First-principles data

rubidium carbodiimide (C2/m, no. 12), element: C, hole: whole by r2SCAN, with a whole hole => first inflection of the C K edge with a whole hole 287.2 eV, first peak of the C K edge with a whole hole 287.6 eV, cross-section at the first peak of the C K edge with a whole hole 11.366 Mb, tallest peak of the C K edge with a whole hole 287.6 eV
Li$_{4}$V$_{3}$OF$_{11}$ (P1, no. 1) by r2SCAN+U (remark: without scattering by spins) => lattice thermal conductivity along a at 300 K by the Boltzmann equation in r2SCAN+U 2.15 W/(m K), lattice thermal conductivity along b at 300 K by the Boltzmann equation in r2SCAN+U 2.33 W/(m K), lattice thermal conductivity along c at 300 K by the Boltzmann equation in r2SCAN+U 1.78 W/(m K), lattice thermal conductivity in its best direction at 300 K by the Boltzmann equation in r2SCAN+U 2.36 W/(m K), mean lattice thermal conductivity with one isotope of each element at 300 K by the Boltzmann equation in r2SCAN+U 2.11 W/(m K)
Cd$_{2}$Ge$_{2}$AsP$_{3}$ (C2, no. 5) by r2SCAN meta-GGA => lattice thermal conductivity along a at 300 K by the Boltzmann equation in r2SCAN 10.45 W/(m K), lattice thermal conductivity along b at 300 K by the Boltzmann equation in r2SCAN 9.85 W/(m K), lattice thermal conductivity along c at 300 K by the Boltzmann equation in r2SCAN 11.08 W/(m K), free path beyond which half of the heat is carried at 300 K by the Boltzmann equation in r2SCAN 310.4 nm, mean lattice thermal conductivity with one isotope of each element at 300 K by the Boltzmann equation in r2SCAN 10.79 W/(m K), share of the heat-carrying phonons' scattering that is by four-phonon collisions at 300 K by the Boltzmann equation in r2SCAN 10.9 %
titanium tantalum silicide TiTaSi (Fddd, no. 70) by r2SCAN meta-GGA => shear modulus 127 GPa, Young's modulus 311 GPa
Ag8Sn3 (C2/m) by r2SCAN meta-GGA => volume 19.1 Å³/atom
Fe4Al3Si (I4/mmm) by r2SCAN meta-GGA => ratio of the second-greatest to the greatest of the three principal plasma energies 0.70, share of sunlight that a flat surface absorbs 47 %, transmittance of daylight through a film 10 nm thick 33 %, plasmonic quality −ε1/ε2 at 633 nm 0.00, reflectance at 633 nm 50 %, contrast of the reflectance between polarisations at 633 nm 5 points
TcNi7 (Fm-3m) by r2SCAN meta-GGA => largest atomic moment 1.37 μB, magnetisation 0.85 T, size of the spin polarisation at Fermi level 28 %, lead of parallel spins over the best other order 48 meV per magnetic atom
intermetallic DyZn$_{5}$ (P6/mmm, no. 191) by r2SCAN meta-GGA => volume 16.5 Å³/atom; vs experiment: volume = 17.75 Å³/atom (diffraction)
Cu$_{2}$InAlSe$_{3}$S (P1, no. 1) by DD-r2SCANH with spin-orbit coupling => excess of the least direct gap over the band gap by DD-r2SCANH 0.00 eV
intermetallic La$_{3}$CoZn (C2/m, no. 12) by r2SCAN meta-GGA => phonon-limited resistivity at 300 K along the best direction in r2SCAN, with any correction for spin-orbit coupling 152.94 μΩ cm
scheelite-type strontium molybdate by r2SCAN+rVV10 => density-of-states mass of the electrons 3.04 mₑ, density-of-states mass of the holes 6.44 mₑ, electrons' least distance to the next band, among the states near their edge 0.09 eV, electron mass in the lightest direction 2.24 mₑ, electron mass in the heaviest direction 6.70 mₑ, distance from the electrons' edge to the other spin's 0.00 eV
GdCuW2O8 (P-1) by r2SCAN+U (remark: with a line 89% as strong at 816 cm⁻¹) => frequency of the strongest infrared line 591 cm⁻¹
distorted infinite-layer CaFeO$_{2}$ by Boltzmann equation in r2SCAN+U (remark: without scattering by spins) => ratio of the best direction's lattice thermal conductivity to the worst's at 300 K by the Boltzmann equation in r2SCAN+U 1.61, lattice thermal conductivity in its worst direction at 300 K by the Boltzmann equation in r2SCAN+U 6.17 W/(m K), mean lattice thermal conductivity in r2SCAN+U at 300 K 8.68 W/(m K)
Ag3Pb (I4/mmm) by r2SCAN meta-GGA => volume 20.0 Å³/atom
barium zinc arsenide Ba$_{3}$Zn$_{2}$As$_{4}$ (C2/m, no. 12), (11-2) surface by r2SCAN+rVV10 => surface energy 0.66 J/m2
LiScSi$_{2}$O$_{6}$ clinopyroxene (110) surface (C2/c, no. 15) by r2SCAN meta-GGA => ionization energy 7.23 eV